crystal, symmetry, case, theory, remark, result, experiment
TaVN2, P-6m2, -2% biaxial strain in the (0001) plane, PBEsol, -, wavenumber of the lowest-lying optical phonon at the Brillouin zone centre (negative if imaginary) 238.3 1/cm, -
ordered Ga0.5Al1.5O3, R3, +4.5% strain applied along the [0001] axis, rev-vdW-DF2, -, theoretical Eg (direct) 4.428 eV, "Ga0.5Al1.5O3 (alloy, R-3c): band gap 7.88 eV (film, XPS energy-loss onset)"
K2NiTe2O6, R-3m, -, PBE+U, -, a-axis lattice constant 5.837 Å; c-axis lattice parameter 19.08 Å, -
hcp copper, P63/mmc, -, PBE, -, average distance from each atom to its closest neighbor 2.570 Å; a-axis lattice constant 2.571 Å; c-axis lattice parameter 4.195 Å; average of the 12 shortest interatomic distances from the Cu site 2.570 Å, -
body-centered cubic molybdenum, -, -, r2SCAN+rVV10, -, volume 15.6 A^3/atom, volume 15.58 Å³/atom (diffraction)
ordered In0.5Ga0.5N, P3m1, "biaxial ε∥ = +1.5%, (0001) plane", PET-OMAD-S (machine-learned potential), without LO-TO splitting, maximum zone-center phonon frequency (no LO-TO splitting) 623 1/cm, -
RbNaCO3, P3m1, -1.5% strain applied along the [0001] axis, PET-OMAD-S (machine-learned potential), -, elastic strain energy 0.337 meV/atom; uniaxial normal stress (compression negative) -0.453 GPa, -
Pb3CdTe4, I4/mmm, -, MACE-MPA-0 (machine-learned potential), -, E_f -0.38 eV atom⁻¹, -
ordered Al0.25Ga0.75P, P-43m, "biaxial ε∥ = +2.4%, (001) plane", PBEsol, -, wavenumber of the lowest-lying optical phonon at the Brillouin zone centre (negative if imaginary) 97.28 1/cm, -
Ti2AgCu, P4mm, +1.5% biaxial strain in the (001) plane, PBE, -, volume 16.0 A^3/atom, -
GaAlP2, P3m1, -, PBE, doubtful, bulk modulus B0 79 GPa, -
PtCu6, R-3m, "biaxial ε∥ = -1%, (0001) plane", r2SCAN, -, theoretical energy band gap 0.00 eV, -
GeBiGaSe4, I-4m2, at 4 GPa, SevenNet-l3i5 (machine-learned potential), -, volume 23.9 A^3/atom, -
WSnS4, Imma, -, PBEsol, -, bulk modulus B0 33 GPa, -
chalcopyrite CuInSe2, I-42d, +1.6% biaxial strain in the (100) plane, PET-OMat-S (machine-learned potential), -, volume 25.6 A^3/atom, "unstrained CuInSe2 (I-42d): volume 24.30 Å³/atom (293 K, diffraction)"
RuAg2, Fm-3m, -, PBEsol, doubtful: it includes the strain energy of another functional's geometry, E_f 1.18 eV atom⁻¹, -